Simulation summary

monoclinic HfSn2PtS8 (space group C2/m, no. 12), +1.5% biaxial strain in the (100) plane by PET-OMAD-S (machine-learned potential) => lowest zone-center optical phonon frequency (negative if imaginary) -38.29 1/cm
orthorhombic ordered BiSBr0.5I0.5 (space group Pmm2, no. 25) by rev-vdW-DF2 (remark: without LO-TO splitting) => top zone-centre optical mode 207 1/cm
tetragonal ScTiCu (space group P4/nmm, no. 129) by PET-OMAD-S (machine-learned potential) => VRH shear modulus G 42.89 GPa, Young's modulus (Voigt–Reuss–Hill average) 111.2 GPa, second-order elastic constant C11 135.1 GPa, second-order elastic constant C12 56.89 GPa, second-order elastic constant C13 76.15 GPa, second-order elastic constant C33 134.2 GPa
hexagonal Sn2PbSi (space group P-6m2, no. 187) by SevenNet-l3i5 (machine-learned potential) (remark: doubtful: it relaxed to a cell whose proportions differ from the given one's by over 8%; without LO-TO splitting) => top zone-centre optical mode 389 1/cm
tetragonal BaTiN2 (space group P4/nmm, no. 129) by PET-OMAD-S (machine-learned potential) => volume per atom 15.6 A^3/atom
rhombohedral La4Ti3O12 (space group R-3, no. 148), +0.75% biaxial strain in the (0001) plane by r²SCAN => cell parameter a 5.604 Å, unit-cell edge length c 26.06 Å, ρ 6.264 g/cm^3, mean nearest-neighbour (NN) spacing 2.026 Å, minimum distance from La to its nearest neighbors 2.436 Å, maximum distance from La to its first-shell neighbors 2.811 Å [measured: unstrained La4Ti3O12 (R-3): a = 5.561, c = 26.24 Å (diffraction)]
monoclinic Hf5Se (space group C2/m, no. 12) by r2SCAN+D3(BJ)-ATM => density of states within about 0.2 eV of the Fermi energy 0.897 states/eV per atom
NiAs-type barium oxide (space group P63/mmc, no. 194), -1.2% uniaxial strain along [1-100] by PET-OMat-S (machine-learned potential) => volume per atom 21.4 A^3/atom